Calculated properties

MgZn<sub>5</sub>S<sub>3</sub>Se<sub>3</sub> (P3m1) by DFT-PBEsol → m<sub>h</sub>* (harmonic average over directions) 0.341 mₑ, G<sub>H</sub> 26.52 GPa, Young's modulus (Voigt–Reuss–Hill average) 70.29 GPa, elastic constant C<sub>11</sub> 106.0 GPa, elastic constant C<sub>12</sub> 51.45 GPa
Ba<sub>2</sub>V<sub>2</sub>Se<sub>2</sub>OF<sub>2</sub> (I4/mmm), +1.5% uniaxial strain along [100] by SevenNet-0 (machine-learned potential) (remark: not the ground state) → lowest optical phonon frequency at Γ (imaginary shown as negative) -188.3 cm-1
AgIn<sub>5</sub>Te<sub>8</sub> (P-42m) by DFT-PBEsol → lowest optical phonon frequency at Γ (imaginary shown as negative) 28.44 cm-1, directionally averaged lattice thermal conductivity κ<sub>L</sub> at 300 K 1.568 W/m·K, κ<sub>ph</sub>(300 K) perpendicular to the c axis 1.816 W/m·K, c-axis component of the lattice thermal conductivity tensor at 300 K 1.072 W/m·K, average κ<sub>L</sub> at 300 K (isotopically pure) 1.579 W/m·K [experiment: thermal conductivity = 1.08 W/(m K) (polycrystal, 295 K, laser flash)]
copper gallium diselenide (P3m1), on the lattice of CuInSe2 by hybrid DFT (HSE06) → average DOS within approximately ±0.2 eV of the Fermi level 0.102 states/eV per atom